Calculated properties

Compound & Symmetry & Case & Theory & Remark & Volume [Å³ per atom] & experiment \\
\hline
Sn2SiGe3 & Imm2 & (001) plane strained biaxially by -1% & DFT (PBEsol) & - & 25.7 & - \\
niobium diselenide (NbSe2) & I41/amd & - & DFT (PBE) & - & 22.6 & NbSe2 (P-6m2): volume = 21.56 Å³/atom (diffraction) \\
ordered Ta0.5Nb0.5C & P-6m2 & P-6m2 atomic arrangement with 33% mixed pairs & MACE-MPA-0 (machine-learned potential) & - & 13.2 & - \\
CoAu2Cu & C2/m & (100) plane strained biaxially by +1% & RPBE & - & 15.7 & - \\
Cs2MnS2 & Ibam & - & DFT (r2SCAN) & not the ground state & 33.4 & volume = 33.54 Å³/atom (diffraction) \\
ordered GaP0.25As0.5Sb0.25 & R3m & (0001) plane strained biaxially by +1% & PET-OMAD-S (machine-learned potential) & - & 23.7 & - \\
In8N7As & Cm & (100) plane strained biaxially by +2% & DFT (PBE) & - & 17.9 & - \\
Na2TaNbO6 & P4/mmm & - & DFT (r2SCAN) & - & 12.5 & - \\
InAsF4 & Cmmm & - & DFT (PBEsol) & - & 18.1 & - \\
SnSi5C3Ge3 & P3m1 & - & GFN1-xTB (tight binding) & - & 17.2 & - \\
Sr10Ge3Si3 & F222 & +3% biaxial strain in the (100) plane & DFT (PBEsol) & - & 32.9 & - \\
4H-silicon carbide & P63mc & relaxed from P63mc & DFT (PBEsol) & - & 10.3 & SiC (R3m): volume = 10.36 Å³/atom (diffraction) \\
Cd3S2Se & P-3m1 & (10-10) plane strained biaxially by +1% & PET-OMat-S (machine-learned potential) & - & 22.0 & - \\
TiMo2SnS8 & C2/m & (001) plane strained biaxially by +0.8% & DFT (PBE) & - & 21.1 & - \\
ordered Sc0.6Al0.4N & Immm & (001) plane strained biaxially by +1% & DFT (PBEsol) & - & 10.3 & - \\
Ca2CdSnCl8 & P4mm & - & DFT (LDA) & - & 25.6 & - \\
BaPbTi2O6 & Pmm2 & (010) plane strained biaxially by +1.6% & DFT (PBE) & doubtful: it relaxed to a cell whose proportions differ from the given one's by over 8% & 14.2 & - \\
cobalt aluminide (CoAl) & R-3m & (0001) plane strained biaxially by +1% & DFT (PBEsol) & - & 12.1 & - \\
lithium lanthanum tungstate (LiLaW2O8) & I-4 & - & DFT (PBE) & - & 13.7 & - \\
VMoN2 & P-3m1 & +1% [0001] uniaxial strain & DFT (r2SCAN) & - & 9.4 & - \\
Ba2SrTi3O9 & Cmmm & +0.8% [100] uniaxial strain & rigid-ion Morse (force field) & - & 12.6 & - \\
aluminum selenide (Al2Se3) & R3 & (0001) plane strained biaxially by +0.75% & DFT (PBEsol) & - & 24.6 & unstrained Al2Se3 (Cc): volume = 24.63 Å³/atom (diffraction) \\
ordered Hf0.25Ti0.75O2 & P-4m2 & - & SevenNet-0 (machine-learned potential) & - & 10.4 & - \\
Pb2TiSnO6 & Pmm2 & - & DFT (PBE) & - & 13.8 & - \\
HfMoSe5 & I4mm & under 1 GPa & DFT (PBEsol) & - & 38.6 & - \\
RhCuAl2 & P4/mmm & (001) plane strained biaxially by +2% & DFT (PBE) & - & 13.7 & - \\
CoNi3Cu8 & Pm-3m & -3.6% biaxial strain in the (110) plane & EAM (force field) & - & 14.0 & - \\
TaNb2CP2 & Cm & - & SevenNet-l3i5 (machine-learned potential) & - & 14.7 & - \\
tantalum monoxide (TaO) & Pm-3m & - & WC & - & 12.4 & TaO (Fm-3m): volume = 10.50 Å³/atom (diffraction) \\
MAX-phase Ta2GaC & - & - & rVV10 & - & 14.6 & - \\
hexagonal GdH3O3 & - & (0001) plane strained biaxially by +0.5% & MACE-MPA-0 (machine-learned potential) & - & 9.3 & unstrained GdH3O3 (P63/m): volume = 9.00 Å³/atom (diffraction) \\
ordered GeS1.75Se0.25 & P3m1 & (0001) plane strained biaxially by +1% & MACE-MPA-0+D3(BJ) (machine-learned potential) & - & 20.5 & - \\